Measurements on unstrained GaP (F-43m) find a volume of 20.24 Å³/atom (diffraction).
Task: estimate the DFT (PBEsol) result for wurtzite GaP (biaxially strained by -1.5% in the (11-20) plane).
Answer: average volume per atom 19.6 A^3/atom

Q: What does hybrid DFT (HSE06) give for ScZrCoZn [P4mm]?
A: The average volume per atom is 17.8 A^3/atom.

Task: estimate the DFT (r2SCAN) result for Cs4Ca4SbPAs2 [I4mm].
Answer: average volume per atom 38.4 A^3/atom

Task: estimate the HISS result for Sr2ZnCd3Sn2Si2 [C2].
Answer: average volume per atom 24.4 A^3/atom

Q: What does hybrid DFT (HSE06) give for trirutile-type Bi2MgO6 (biaxially strained by -0.5% in the (001) plane)?
A: The average volume per atom is 12.5 A^3/atom.

Q: What does SevenNet-0 (machine-learned potential) give for AuPdIn2 [Pm] (remark: doubtful)?
A: The average volume per atom is 20.3 A^3/atom.

Q: What does hybrid DFT (HSE06) give for MoBiSr4H4 [Cmmm]?
A: The average volume per atom is 23.6 A^3/atom.

Q: What does SevenNet-l3i5 (machine-learned potential) give for Zr2As [I4/mmm]?
A: The average volume per atom is 19.9 A^3/atom.

Task: estimate the SCAN+rVV10 result for TiAgCuFr2S4 [C222].
Answer: average volume per atom 26.6 A^3/atom

Q: What does DFT (r2SCAN) give for InBN2 [P-4m2] (under an applied pressure of 3 GPa)?
A: The average volume per atom is 9.9 A^3/atom.

Q: What does MACE-MPA-0 (machine-learned potential) give for stannite-type SnCdCu2Te4?
A: The average volume per atom is 31.2 A^3/atom.

Task: estimate the PET-OMAD-S (machine-learned potential) result for In2Sc6CN [Fm-3m].
Answer: average volume per atom 17.7 A^3/atom

Q: What does PET-OMat-S (machine-learned potential) give for PdMoGeSi [Pmn21] (remark: doubtful: it relaxed to a cell whose proportions differ from the given one's by over 8%)?
A: The average volume per atom is 15.7 A^3/atom.

Task: estimate the r2SCAN+SOC result for GaAcF6 [R-3m] (under an applied pressure of 4 GPa).
Answer: average volume per atom 12.4 A^3/atom

Task: estimate the DFT (PBEsol) result for Cr8VTa3 [P-4m2].
Answer: average volume per atom 13.1 A^3/atom

Q: What does vdW-DF-C09 give for Cu2Mo [I4/mmm]?
A: The average volume per atom is 12.7 A^3/atom.

Measurements on unstrained SnAu (P63/mmc) find a volume of 22.35 Å³/atom (diffraction).
Q: What does PET-OMat-S (machine-learned potential) give for delta-SnAu (-0.5% uniaxial deformation along [11-20])?
A: The average volume per atom is 23.8 A^3/atom.

Q: What does DFT (r2SCAN) give for PdCu2Ti3 [P4/mmm]?
A: The average volume per atom is 14.5 A^3/atom.

Q: What does DFT (r2SCAN) give for HfLaSbO6 [P312]?
A: The average volume per atom is 14.4 A^3/atom.

Task: estimate the DFT (r2SCAN) result for MnRh2Ga [Fm-3m].
Answer: average volume per atom 13.6 A^3/atom

Task: estimate the DFT (r2SCAN) result for Ba2OsH6 [Fm-3m].
Answer: average volume per atom 14.5 A^3/atom

Task: estimate the HISS+SOC result for Hg2Cd3MgTe6 [P3m1].
Answer: average volume per atom 34.4 A^3/atom

Task: estimate the r2SCAN+D3(BJ) result for Nb4C2SeSTe2 [Cm] (biaxially strained by +0.5% in the (100) plane).
Answer: average volume per atom 18.1 A^3/atom

Experimentally, SiO2 (P3221) has a volume of 12.56 Å³/atom (diffraction).
Q: What does rigid-ion Morse (force field) give for SiO2 [I41/amd] (remark: doubtful: it relaxed to a cell whose proportions differ from the given one's by over 8%)?
A: The average volume per atom is 9.0 A^3/atom.